[LDA] NiSb2 in Pnnm, -1.5% biaxial strain in the (010) plane: volume = 19.9 Å³ per atom [lab value: unstrained NiSb2 (Pnnm): volume = 20.95 Å³/atom (diffraction)]
[SevenNet-0 (machine-learned potential)] HfCoNiSi2 in F222, F222 order: volume = 13.5 Å³ per atom
[PBEsol] tetragonal Ag5FCl4 in I4/mmm, on the lattice of Ag5FBr4: mean electron effective mass = 0.29 electron masses
[r²SCAN] monoclinic CrF2 in P2_1/c: mean electron effective mass = 2.52 electron masses
[PBEsol] K2NiF4-type Rb2ZnF4: mean electron effective mass = 0.48 electron masses
[PBEsol] AlGa2N3 in Cc, -1% uniaxial strain along [100]: lattice constant a = 5.404 Å, lattice constant b = 9.487 Å, lattice constant c = 5.448 Å, density = 5.241 g/cm³, mean distance to the nearest neighbour = 1.905 Å, shortest distance from Ga to its first shell of neighbours = 1.939 Å
[revPBE] tetragonal CeVO4 in I4_1/amd (remark: doubtful): density of states within about 0.4 eV of the Fermi level = 0.853 states/eV per atom, spin polarisation near the Fermi level = 87.35 %
[HSE06@PBE] rhombohedral K4ZnP2 in R-3m, -0.5% biaxial strain in the (0001) plane: calculated band gap = 1.71 eV
[LDA] CdBeSSe in Pmm2: mean electronic relative permittivity = 6.587, long-wavelength refractive index (mean over directions) = 2.567
[r²SCAN] orthorhombic MgSnSiO5 in Amm2: longest distance from Si to its first shell of neighbours = 1.903 Å
[PBE] tetragonal HfGeSi2O8 in I-4m2: calculated band gap = 1.61 eV
[PBE] rhombohedral Ta3NbCo8 in R3m, -1.5% biaxial strain in the (0001) plane: net magnetic moment = 0.18 μB per atom
[r²SCAN] monoclinic Si8C5Ge3 in Pm, at 10 GPa: lattice constant a = 6.407 Å, lattice constant b = 2.900 Å, lattice constant c = 11.02 Å, density = 4.143 g/cm³, mean distance to the nearest neighbour = 1.877 Å, shortest distance from Si to its first shell of neighbours = 1.822 Å
[PBEsol] trigonal NiCuIn in P3m1: volume = 13.9 Å³ per atom
[PET-OMAD-S (machine-learned potential)] rhombohedral Bi: lowest optical phonon at the zone centre (negative if imaginary) = 64.21 cm⁻¹
[PBEsol] tetragonal Ca3NiReSe7 in I4mm: lattice constant a = 4.124 Å, lattice constant c = 32.09 Å, density = 5.587 g/cm³, mean distance to the nearest neighbour = 2.572 Å, shortest distance from Re to its first shell of neighbours = 2.442 Å, longest distance from Re to its first shell of neighbours = 2.450 Å
[PBEsol] monoclinic InSb in C2/m: volume = 26.3 Å³ per atom [lab value: InSb (F-43m): volume = 33.98 Å³/atom (diffraction)]
[RPBE] PdTa2S5Se, 2D slab, +3% uniaxial strain along a shortest lattice vector: density of states within about 0.2 eV of the Fermi level = 0.149 states/eV per atom
[rev-vdW-DF2] orthorhombic SnSi11 in Pmm2: calculated smallest direct gap = 0.321 eV
[PET-MAD-S 1.6 (machine-learned potential)] trigonal GeTa2C2Sn in P3m1 (remark: without LO-TO splitting): highest zone-center phonon frequency = 697 cm⁻¹
[r²SCAN] ilmenite-type MgSiO3, at 2.5 GPa (remark: doubtful): hole mass (harmonic mean over directions) = 2.355 m_e
[PBE] tetragonal GeTiO4 in I4_1md, on the lattice of GeSiO4: mean distance to the nearest neighbour = 1.843 Å, mean distance from the Ti site to its 6 nearest neighbours = 1.886 Å
[PBEsol] orthorhombic BiAlPAs in Pmm2: mean Fermi velocity = 5.525 10⁵ m/s
[PBEsol] InI in Cmcm, +1.6% uniaxial strain along [010], other dimensions held: hole mass (harmonic mean over directions) = 0.200 m_e, energy relative to the unstrained cell = 1.021 meV/atom, uniaxial stress, positive in tension = 0.582 GPa